Computed values

Crystal  Symmetry  Case  Method  Remark  Ionization energy [eV]  observed
moganite (silicon(IV) oxide)  -  (001) slab, 13.7 Å film  LDA  -  7.1  SiO2 (amorphous): ionisation energy 9.4 eV
(100)-oriented tetragonal zirconium titanate surface  I-4m2  3.9 Å film  r²SCAN+D3(BJ)  -  7.5  -
wurtzite CdTe  P63mc  (11-20) surface, 14.0 Å film  revPBE+D3(BJ)  -  4.9  CdTe (F-43m): ionisation energy 5.7 eV
VF2  P42/mnm  (001) surface, 6.6 Å film  LDA+U  -  3.3  -
germanium(II) telluride  -  (11-20) film, about 13 Å thick  PBE0@PBE  -  5.3  -
trigonal AgCuI2 (silver copper iodide)  P3m1  (11-20) slab, 8.6 Å film  PBE  -  5.0  -
PbCl2  Fm-3m  (110) surface, 12.2 Å film  r2SCAN  -  6.8  -
(110)-oriented gallium monophosphide surface  -  9.7 Å film  PBEsol  -  5.3  ionisation energy 5.95 eV ((110) face)
orthorhombic MgCd2Te3 (magnesium cadmium telluride)  Imm2  (010) slab, 6.9 Å film  HSE06@PBE  -  6.0  -
Ge3Bi3SbAs2Se12  -  sheet  r2SCAN  doubtful  4.9  -
trigonal NaLi2H3 (sodium lithium hydride)  P-3m1  (10-10) slab, 13.1 Å film  LDA  -  4.1  -
HgTe  F-43m  (110) surface, 4.6 Å film  PBE  -  4.9  HgTe (F-43m): ionisation energy 5.5 eV (photoelectric threshold)
(111)-oriented cuprite red copper oxide surface  -  12.2 Å film  HSE06  -  5.6  ionisation energy 5.62 eV (cuprite, simple cubic, (111) face, 300 K, photoemission with 6 eV laser light)
monoclinic Al5InN6 (aluminum indium nitride)  C2/m  (010) slab, 8.9 Å film  PBE  -  4.6  -
As2S3  -  neutral S vacancy (site 1 of 2) in a sheet, 30-atom cell  PBEsol  -  5.2  -
(100)-oriented orthorhombic GeSiO4 surface  Cmmm  12.3 Å film  rSCAN  -  8.5  -
MgO  Fm-3m  (110) surface, 11.9 Å film  HSEsol  -  5.6  MgO (Fm-3m): ionisation energy 6.7 eV (MIES)
CsRbI2 (cesium rubidium iodide)  -  (11-20) film, about 11 Å thick ({110} on the underlying cubic axes), with Tl for the outermost Rb  PBE  -  5.3  -
trigonal In2SeS  P3m1  sheet, 1 layer  LDA  doubtful  6.3  -
(110)-oriented c-boron nitride surface  -  7.7 Å film  HSE03  -  7.4  -
Mg4ZnO5 (magnesium zinc oxide)  -  (100) film, about 13 Å thick ({211} on the underlying cubic axes), with Sn for the outermost Mg  PBEsol  -  5.2  -
monoclinic ZrSnS4 (zirconium tin sulfide)  P2/m  sheet, 2 layers  rev-vdW-DF2  -  6.8  -
(001)-oriented cubic stannic sulfide surface  Fd-3m  7.8 Å film  PBE+D3  -  6.0  SnS2 (2H polytype, hexagonal layered, P-3m1): ionisation energy 6.44 eV (single crystal, (001) face, 300 K, XPS valence band and secondary electron cut-off)
WS2  P63/mmc  sheet, 1 layer  LDA  -  5.9  WS2 (R3m): ionisation energy 5.74 eV (film, 1 layer)